Calculated properties

## monoclinic neodymium dititanate (space group P2_1)
revPBE results
heat of formation: -3.11 eV per atom

## cubic GdPd3 (space group Pm-3m)
BLYP results
heat of formation: -0.90 eV per atom
experiment: formation enthalpy -319 kJ/mol (powder, direct synthesis calorimetry)